When CsW2O6 [Fd-3m] is calculated with PBE, the mean atomic volume is 15.7 Å3/atom.
When SbB2N3 [Fmm2] is calculated with rev-vdW-DF2, the mean atomic volume is 11.3 Å3/atom.
We ran rVV10 on Ga2NP [P-3m1] (under 1.5 GPa pressure) and found that its mean atomic volume is 17.5 Å3/atom.
When Zr5Al2C3 [R-3m] (-3% uniaxial strain along [11-20]) is calculated with r2SCAN, the mean atomic volume is 16.3 Å3/atom.
As measured, unstrained SiC (P3m1) has a volume of 10.35 Å³/atom (diffraction). We ran PBEsol on 14H-silicon carbide ((0001)-plane biaxial strain: +0.8%) and found that its mean atomic volume is 10.5 Å3/atom.
As measured, unstrained Te (P3221) has a volume of 33.77 Å³/atom (diffraction). We ran PET-MAD-S 1.6 (machine-learned potential) on Te (tellurium) [Pm-3m] ((001)-plane biaxial strain: -1%) and found that its mean atomic volume is 32.0 Å3/atom.
When Ga4In4As7Sb [Amm2] (-1.6% strain applied along the [100] axis) is calculated with PBEsol, the mean atomic volume is 25.9 Å3/atom.
Measurements on TiO2 (P42/mnm) find a volume of 10.41 Å³/atom (diffraction). When TiO2 (titanium dioxide) [P3121] is calculated with Buckingham (force field), the mean atomic volume is 21.4 Å3/atom.
When TaTiGe2Si2 [F222] ((001)-plane biaxial strain: -1.6%) is calculated with LDA, the mean atomic volume is 14.2 Å3/atom.
We ran CHGNet 0.3.0 (machine-learned potential) on ordered Mg0.25Zn0.75O [Amm2] (-1% strain applied along the [010] axis) and found that its mean atomic volume is 12.9 Å3/atom.
We ran PBEsol on LaYHf2O7 (lanthanum yttrium hafnium oxide) [Imma] and found that its mean atomic volume is 13.3 Å3/atom.
When ScAgO3 (scandium silver oxide) [P63cm] (under 8 GPa pressure) is calculated with LDA, the mean atomic volume is 11.4 Å3/atom.
We ran PBEsol on PtAu intermetallic [R-3m] ((0001)-plane biaxial strain: +0.8%) and found that its mean atomic volume is 16.2 Å3/atom.
In the lab, GeTe (Fm-3m) shows a volume of 27.16 Å³/atom (diffraction). We ran RPBE on alpha-germanium telluride [R3m] and found that its mean atomic volume is 29.3 Å3/atom.
We ran PET-OMAD-S (machine-learned potential) on Ti2TaNbRu4 intermetallic [P4/mmm] and found that its mean atomic volume is 14.8 Å3/atom.
We ran PBEsol on MoWGeSi3 [Cm] ((001)-plane biaxial strain: +3%) and found that its mean atomic volume is 14.3 Å3/atom.
When unstrained NiMn (P4/mmm) is measured, the volume is 11.89 Å³/atom (diffraction). We ran MEAM (force field) on NiMn intermetallic [R-3m] ((0001)-plane biaxial strain: -3%) and found that its mean atomic volume is 11.3 Å3/atom.
We ran SevenNet-0+D3(BJ) (machine-learned potential) on Ga4TeSe2S [P3m1] (P3m1 site ordering, fraction of unlike pairs = 25%) and found that its mean atomic volume is 24.9 Å3/atom.
We ran r2SCAN on Ge3Si [P-6m2] (+3% uniaxial strain along [0001]) and found that its mean atomic volume is 22.5 Å3/atom.
When CoNiSi (cobalt nickel silicide) [F-43m] is calculated with PBEsol, the mean atomic volume is 12.3 Å3/atom.
We ran GFN1-xTB (tight binding) on Mo3TaS4Se4 [P3m1] ((0001)-plane biaxial strain: +1%) (remark: doubtful: it relaxed to a cell whose proportions differ from the given one's by over 8%) and found that its mean atomic volume is 19.0 Å3/atom.
When La4LuSc3O12 (lanthanum lutetium scandium oxide) [P-1] is calculated with r2SCAN, the mean atomic volume is 13.7 Å3/atom.
When BiGaN2 (bismuth gallium nitride) [P3m1] is calculated with r2SCAN+rVV10, the mean atomic volume is 15.8 Å3/atom.
We ran PBE on La2YLuO6 (lanthanum yttrium lutetium oxide) [P3m1] (+1.5% strain applied along the [11-20] axis) and found that its mean atomic volume is 14.9 Å3/atom.